Calculated properties

the study of doping limits (r²SCAN, against HSE06's band edges) predicts that monoclinic Cs13Ge16MgNa in #14 has a p-type pinning level E_pin − E_VBM of 0.95 eV, an n-type pinning energy below the CBM of 0.65 eV and a doping limit (lesser of n-type and p-type) of 0.65 eV.
DFT (r2SCAN) gives BaCu2SnS4 in C2221 a bulk modulus B0 of 33 GPa.
DFT (PBEsol) predicts that rhombohedral LaMo6S2Se6 in #148 has a mass per unit volume of 7.02 g/cm^3 and a Fermi-level density of states of 0.45 per eV per atom.
DFT (r2SCAN) predicts that tetragonal BeP4Zn in #78 has a bulk modulus B0 of 82 GPa.
hybrid DFT (HSE06) gives rhombohedral CrGaO6V2 in #146 a magnetic moment of 0.00 μ_B/atom.
DFT (r2SCAN) predicts that monoclinic C3Sr2 in #12 has a high-frequency dielectric constant ε∞ (r2SCAN) of 6.84.
derived from HSE06, and from the study of doping limits (r²SCAN, against HSE06's band edges) predicts that rhombohedral Ga6Li3N7 in #166 has an energy difference between the n-type and p-type doping limits of -0.34 eV.
DFT (r2SCAN) gives tetragonal Al3MgN5Sn in #82 a bulk modulus B0 of 174 GPa.
DFT (r2SCAN) gives tetragonal La2NSe in #129 a mass per unit volume of 6.27 g/cm^3, an energy of cohesion of 5.59 eV per atom and a Fermi-level density of states of 0.491 per eV per atom.
hybrid DFT (HSE06) predicts that tetragonal Al2As4BeSn in #82 has a calculated direct band gap of 1.87 eV.
hybrid DFT (HSE06) predicts that hexagonal O9Rb2Si4 in #176 has a calculated direct band gap of 7.10 eV.
When CdO3V (Pnma) is measured, the net moment is 0.2 μB/atom (roughly, at 2 K, by SQUID magnetometry, on a polycrystal). r²SCAN+U predicts that monoclinic CdO3V in #14 has a magnetic moment of 0.20 μ_B/atom.